Br1 S1 (space group No. 41) was studied in r2SCAN+rVV10 (remark: doubtful: it relaxed to a cell whose proportions differ from the given one's by over 8%), where its cell volume per atom equals 29 A^3/atom. When it is measured, the volume is 30.02 Å³/atom (diffraction). Within r2SCAN+SOC, Ag2 Cl6 Na1 Sc1 (space group No. 146) is found to have a formation energy from the elements of -1.7 eV/atom.